Calculations on CdCu2SiTe4 (space group #31) with DFT-r2SCAN yield a shear modulus of 24 GPa and a Young's modulus of elasticity of 62 GPa.

With DFT-r2SCAN, we obtain for Nd2GaIrO6 (space group P21/c) a crystallographic density Dx of 8.93 g/cm^3 and a ΔE vs. competing phases of 45 meV/atom.

With DFT-r2SCAN, we obtain for Zr2MoAl3 (space group P4/mmm) a max. atomic moment of 0.91 Bohr magnetons, a Js of 0.00 T, a magnitude of the spin polarisation of the Fermi-level density of states of 0.00 % and a ferromagnetic stabilization energy relative to the lowest competing magnetic order of -31 meV per magnetic atom.

Calculations on CO2 (space group I-42d) with DFT-r2SCAN yield an EST(h⁺) of 0.72 eV and a hole polaron level above the VBM of 2.41 eV.

Calculations on Co2HfGe (space group Fm-3m) with DFT-r2SCAN yield a shear modulus of 81 GPa and a Young's modulus of elasticity of 213 GPa.

With DFT-r2SCAN, we obtain for SnNi6MgN2 (space group #225) a crystallographic density Dx of 7.82 g/cm^3, a ΔE vs. competing phases of 70 meV/atom, an E_coh of 4.39 eV/atom and an electronic DOS g(EF) of 0.33 per eV per atom.

With DFT-HSE06, we obtain for TaHfO3N (space group #4) a calculated minimum direct band gap of 4.27 eV, a crystallographic density Dx of 10.49 g/cm^3 and a ΔE vs. competing phases of 56 meV/atom. Measurements on Ta0.5Hf0.5N0.5O1.5 (alloy, P21/c) find a smallest direct gap of 2.66 eV (diffuse reflectance).

With DFT-r2SCAN, we obtain for a (11-24)-oriented surface of AuBaSi (space group #194) a surface energy per unit area of 0.73 J m-2.